When a (11-20)-oriented surface of MgLa2MnO6 (R-3) (slab thickness = 11.0 Å) is calculated with DFT (PBEsol), the surface energy γ is 1.22 J m-2. When AgCuF6 (R-3) is calculated with HISS, the theoretical bandgap is 3.43 eV. When LiCd2GaSe3S (Cm) is calculated with MACE-MPA-0 (machine-learned potential), the G_VRH is 16.16 GPa, the Young's modulus E in the Hill approximation is 42.49 GPa, the Γ-point frequency of the computational cell's topmost phonon branch is 305.4 cm⁻¹, the energy of mixing ΔE_mix (reference states: LiCd2GaS4 and LiCd2GaSe4, both in space group I-42m) is 3.634 meV/atom, the Poisson's ratio from the Hill-averaged bulk and shear moduli is 0.314 and the polycrystalline longitudinal sound velocity is 3.631 km/s. We ran DFT (r2SCAN) on the (0001) surface of Ir2Pt (P-3m1) (20.0 Å film) and found that its surface energy γ is 2.80 J m-2. When ordered Hf0.2Ti0.8C (I4/mmm) is calculated with r²SCAN+rVV10, the theoretical bandgap is 0.00 eV. We ran HISS on a (010)-oriented surface of YAsS (Pnma) (slab thickness = 9.4 Å) (remark: doubtful) and found that its E_vac − E_F is 4.86 eV. When PuSi (Pnma) is calculated with rMS-RPBEl, the D(E) averaged from about 0.4 eV below to about 0.4 eV above E_F is 2.552 states/eV per atom, the spin polarisation in the vicinity of the Fermi level is 88.22 % and the largest on-site spin moment is 5.394 Bohr magnetons. When Sc4GaN3 (P6_3/mmc) is calculated with HISS+SOC, the D(E) averaged from about 0.4 eV below to about 0.4 eV above E_F is 0.167 states/eV per atom. We ran HISS on a (110)-oriented surface of zircon-type EuCrO4 (slab thickness = 7.7 Å) and found that its ionization potential (IP) is 7.15 eV. When MgHgTe2 (I-42d) is calculated with DFT (LDA), the theoretical minimum direct band gap is 0.654 eV. We ran DFT (r2SCAN) on V4Pt (R-3m) and found that its D(E) averaged from about 0.2 eV below to about 0.2 eV above E_F is 0.951 states/eV per atom. When a substitutional gold impurity at the titanium site (AuTi) in tetragonal strontium titanate (on 1 of 8 sublattice sites) is calculated with DSH, the theoretical maximum gap around the Fermi energy is 0.898 eV and the theoretical HOMO-LUMO gap is 0.000 eV. Experimentally, undoped SrTiO3 (perovskite, I4/mcm) has a band gap of 3.22 eV (single crystal, 8 K, photoluminescence). We ran hybrid DFT (HSE06) on a neutral vacancy on the aluminum sublattice (VAl) in lithium aluminum selenide (Pna2_1) (32 atoms/cell) and found that its average displacement of first-nearest-neighbor atoms away from the defect site is -0.337 angstrom and its max. displacement of host atoms is 0.851 angstrom. When the (11-20) surface of YNi4GaAl2 (R-3m) (6.0 Å film) is calculated with optPBE-vdW, the D(E) averaged from about 0.2 eV below to about 0.2 eV above E_F is 0.640 states/eV per atom. When a (100)-oriented surface of ordered Cs0.2Rb0.8I (Immm) (slab thickness = 7.8 Å) is calculated with DFT (PBEsol), the surface energy γ is 0.18 J m-2. We ran hybrid DFT (HSE06) on a (11-20) slab of YPd2Sb (roughly 11 angstroms thick, using the ordered phase's crystallographic axes, outermost palladium atoms replaced by nickel) and found that its E_vac − E_F is 3.86 eV. We ran DFT (PBEsol) on Fe5O8 (C2/m) and found that its D(E) averaged from about 0.4 eV below to about 0.4 eV above E_F is 0.652 states/eV per atom, its spin polarisation in the vicinity of the Fermi level is -71.48 % and its largest on-site spin moment is 3.547 Bohr magnetons. When a substitutional copper impurity at the ruthenium site (CuRu) in Ba3CaRu2O9 (P-3m1) (25% Cu doping) is calculated with PBEsol+DMFT, the largest lasting magnetic moment of any d shell in the paramagnetic regime is 2.164 Bohr magnetons and the max. instantaneous d moment is 2.531 Bohr magnetons. When a substitutional bismuth impurity at the tellurium site (BiTe) (site 1 of 2) in ordered BeSe0.25Te0.75 (P-4m2) (on 1 of 24 sublattice sites) is calculated with DFT (r2SCAN), the length of lattice vector a is 3.914 angstrom, the c is 11.11 angstrom, the mean dopant–neighbour distance over the 4 closest atoms is 2.472 angstrom and the change in cell volume per atom is 0.166 %. When a neutral vacancy on the indium sublattice (VIn) in In2SnTe (I-42d) (32-atom supercell, referenced to the pure elements) is calculated with PET-OMat-S (machine-learned potential), the defect formation enthalpy ΔH_f is 1.26 eV. We ran DFT (LDA) on MoAl5 (R-3c) and found that its D(E) averaged from about 0.4 eV below to about 0.4 eV above E_F is 0.276 states/eV per atom. When a (11-20)-oriented surface of BeCd4SSe4 (R3m) (slab thickness = 4.1 Å) is calculated with r²SCAN+D3(BJ), the ionization potential (IP) is 6.21 eV. We ran DFT (PBEsol) on a (010)-oriented surface of Co5CuAl6 (Cmmm) (slab thickness = 12.1 Å) and found that its mean NN distance is 2.420 angstrom, its slab thickness d between the centres of the outermost atoms is 10.43 angstrom and its minimum distance between any two atoms is 2.348 angstrom. We ran rev-vdW-DF2 on a nanosheet of Nb7S12 (C2/m) (2-layer stack) and found that its theoretical bandgap is 0.00 eV. We ran DFT (PBEsol) on a substitutional phosphorus impurity at the selenium site (PSe) in Na3NbS2Se2 (Fmm2) (on 1 of 8 sublattice sites) and found that its length of lattice vector a is 9.481 angstrom, its b-axis length is 10.83 angstrom, its c is 7.333 angstrom, its average distance from the dopant site to its nearest neighbor is 2.346 angstrom and its change in cell volume per atom is -0.925 %. We ran DFT (PBEsol) on a (100)-oriented surface of plutonium oxybromide (P4/nmm) (slab thickness = 4.0 Å) and found that its total magnetic moment per atom is 1.67 μ_B/atom. When a substitutional antimony impurity at the sulfur site (SbS) (site 3 of 5) in Sn4PtS10 (P-3m1) (on 1 of 30 sublattice sites) is calculated with HSE06+D3(BJ), the theoretical HOMO-LUMO gap is 0.000 eV. When a (010)-oriented surface of MgPtPd4 (Cmmm) (slab thickness = 5.8 Å) is calculated with HISS, the D(E) averaged from about 0.2 eV below to about 0.2 eV above E_F is 0.730 states/eV per atom. We ran DFT (PBEsol) on a substitutional oxygen impurity at the sulfur site (OS) in cobalt sulfarsenide (Pmn2_1) (on 1 of 8 sublattice sites) and found that its ΔE_sub is 0.14 eV. We ran DFT (PBEsol) on a neutral iridium antisite on the aluminum site (IrAl) (5-fold site) in LaIr2Al3 (Cmcm) (24 atoms/cell) and found that its D(E) averaged from about 0.4 eV below to about 0.4 eV above E_F is 0.513 states/eV per atom. When a neutral Pt-on-Si antisite in ScPt5Si (P4/mmm) (28-atom cell) is calculated with DFT (r2SCAN), the D(E) averaged from about 0.4 eV below to about 0.4 eV above E_F is 0.483 states/eV per atom. We ran DFT (PBEsol) on Y4Mg6SiGe3 (P1) and found that its atomic volume is 22.0 Å^3/atom.